DFT results

At the r²SCAN level, Cr4GaC2As (P63/mmc) shows a volume of 12 Å³/atom.
At the r2SCAN+rVV10 level, Pt4CuSb3 (#123) shows a volume of 22 Å³/atom.
At the r²SCAN level, TiGaSn (#123) shows a volume of 20 Å³/atom.
According to r²SCAN, orthorhombic OsB2 (Pmmn) has a volume of 9 Å³/atom. In the lab, it shows a volume of 9.14 Å³/atom (diffraction).
At the r²SCAN level, Mg5B2 (R-3m) shows a volume of 17 Å³/atom.
At the r²SCAN level, PtSi2O6 (#147) shows a volume of 14 Å³/atom.
At the r2SCAN+rVV10 level, InBi (#136) shows a volume of 40 Å³/atom. In the lab, InBi (P4/nmm) shows a volume of 29.88 Å³/atom (diffraction).
According to r2SCAN+U+rVV10, Fe14O21·3H2O (#5) has a volume of 9 Å³/atom.
According to r2SCAN+rVV10, ZrAsTe (P4/nmm) (no spin) has a volume of 24 Å³/atom.
At the r²SCAN level, LiMnOs3 (#13) shows a volume of 15 Å³/atom.
At the r²SCAN level, CuGaAl2O5 (#12) shows a volume of 10 Å³/atom.
According to r²SCAN, Ni5B3 (C2/m) has a volume of 9 Å³/atom.
According to r2SCAN+U, orthorhombic NdCoO3 (Pnma) has a volume of 11 Å³/atom. In experiments on NdCoO3 (Pm-3m), the volume is 10.72 Å³/atom (diffraction).
At the r²SCAN level, Mn3Ni2Si (#227) shows a volume of 13 Å³/atom.
According to r2SCAN+U+rVV10, TiNb3O6 (#148) has a volume of 13 Å³/atom.
According to r²SCAN, ScW2N5 (#2) has a volume of 13 Å³/atom.